Calculated properties

Formula & Space group & Case & observed & Theory & Result \\
\hline
SiO2 & C2 & F substituting for O (site 3 of 5), 1 in 16 & - & DFT-PBEsol & unit-cell parameter a 7.678 Å; b-axis length 11.91 Å; c lattice constant 5.143 Å; doped-site bond distance d_avg, averaged over the 2 nearest neighbours 2.085 Å; relative change in volume per atom 0.310 % \\
gamma-CuBr & F-43m & - & a = 5.691 Å (diffraction), density 5.05 g/cm³ & DFT-PBEsol & unit-cell parameter a 5.589 Å; mass density 5.458 g/cm³; mean distance to the closest neighbouring atom 2.420 Å; average bond length from Br to its 4 closest atoms 2.420 Å \\
hexagonal Co1 Cu1 & P-6m2 & - & - & DFT-PBEsol & unit-cell parameter a 2.458 Å; c lattice constant 4.166 Å; mass density 9.329 g/cm³; mean distance to the closest neighbouring atom 2.458 Å; minimum distance between any two atoms 2.458 Å \\
antimonselite (antimony selenide) & - & I_{Se} (3-fold site), site fraction 1/24 & - & r2SCAN+D3(BJ) & unit-cell parameter a 12.03 Å; b-axis length 4.047 Å; c lattice constant 11.62 Å; doped-site bond distance d_avg, averaged over the 3 nearest neighbours 3.162 Å; relative change in volume per atom 2.107 % \\